Calculated properties

According to DFT-LDA, Ca3Sc2O6 (I4/mmm) has a computed lowest direct bandgap of 2.811 eV.
According to AM05, Pb3HgSe2Te2 (Amm2) has a computed lowest direct bandgap of 0.477 eV.
At the RS-DDH level, TeSe3O (P1) (at 4 GPa) shows a computed lowest direct bandgap of 1.383 eV.
According to GW (G₀W₀@HSE06), ordered AlAs0.25Sb0.75 (I-42m) has a computed lowest direct bandgap of 1.859 eV.
According to ωB97X, ZrSnPtS6 (P3m1) (+1% biaxial strain in the (0001) plane) has a computed lowest direct bandgap of 6.463 eV.
According to DD-RSH-CAM, AgCuAl2S4 (I-42m) (+1.5% biaxial strain in the (001) plane) has a computed lowest direct bandgap of 3.026 eV.
According to B3PW91, LiBa4Bi3O12 (Im-3m) (+2% uniaxial strain along [111], other dimensions held) has a computed lowest direct bandgap of 2.308 eV.
At the DFT-LDA level, Rb2NiH4 (I4/mmm) shows a computed lowest direct bandgap of 1.268 eV.
According to DD-r2SCANH, La2AgAuO4 (P-1) (+2% uniaxial strain along [010]) has a computed lowest direct bandgap of 3.441 eV.
According to HSE06@PBE, SiO2 (P6222) (-1.6% uniaxial strain along [0001]) has a computed lowest direct bandgap of 7.798 eV. As measured, unstrained SiO2 (P42/mnm) has an optical gap of 8.75 eV (single crystal, 290 K, optical absorption threshold).
According to DD-RSH-CAM, In2Si2O7 (C2/m) (-4.5% biaxial strain in the (010) plane, other dimensions held) has a computed lowest direct bandgap of 7.366 eV.
According to PBE0, In5As3S3 (Pmm2) has a computed lowest direct bandgap of 1.639 eV.
According to HSE06 hybrid DFT, Cd2ZnSe2Te (I-4m2) has a computed lowest direct bandgap of 1.519 eV.
According to GLLB-SC, Pb2SrCaSe4 (P2/m) has a computed lowest direct bandgap of 2.654 eV.
At the HSE06+D3 level, CAuClSe (Cmcm) (-1.5% biaxial strain in the (010) plane) shows a computed lowest direct bandgap of 3.020 eV and a hole effective mass (harmonic mean over directions) of 1.157 m₀.
According to DFT-LDA, Tl2SnCl6 (Fm-3m) (+0.75% biaxial strain in the (001) plane) has a computed lowest direct bandgap of 1.903 eV.
At the DD-r2SCANH level, La6MoO12 (R-3) shows a computed lowest direct bandgap of 4.277 eV.
According to GW (G₀W₀@r2SCAN), C10H6Br6N2O2 (P-1) has a computed lowest direct bandgap of 4.062 eV.
At the DFT-LDA level, Ca3Al3Sn2NbO14 (P321) shows a computed lowest direct bandgap of 3.011 eV.
According to PBE0, MgGa2SSe3 (P1) has a computed lowest direct bandgap of 3.724 eV.
According to HSE06+D3, vanadium(V) oxide arsenate (P4/nmm) (on the lattice of VPO5) has a computed lowest direct bandgap of 4.035 eV and a median of the energy distribution of optical transitions of 9.105 eV.
At the mTASK level, Kr (Fm-3m) (at 4 GPa) shows a computed lowest direct bandgap of 12.81 eV. As measured, Kr (solid, Fm-3m) at ambient pressure has a band gap of 11.6 eV (single crystal).
According to HSE06+D3, In2TeS4 (C2/m) has a computed lowest direct bandgap of 1.962 eV, a G_H of 7.05 GPa, a Young's modulus (Voigt–Reuss–Hill average) of 17.85 GPa and a Hill-averaged Poisson ratio of 0.265.
According to HSE06 hybrid DFT, Hg2Mg5S4Se3 (R3m) (+4.5% biaxial strain in the (11-20) plane, other dimensions held) has a computed lowest direct bandgap of 0.977 eV, an E(ε) − E(0) of 35.64 meV atom⁻¹ and an average in-plane stress (tensile positive) of 4.677 GPa.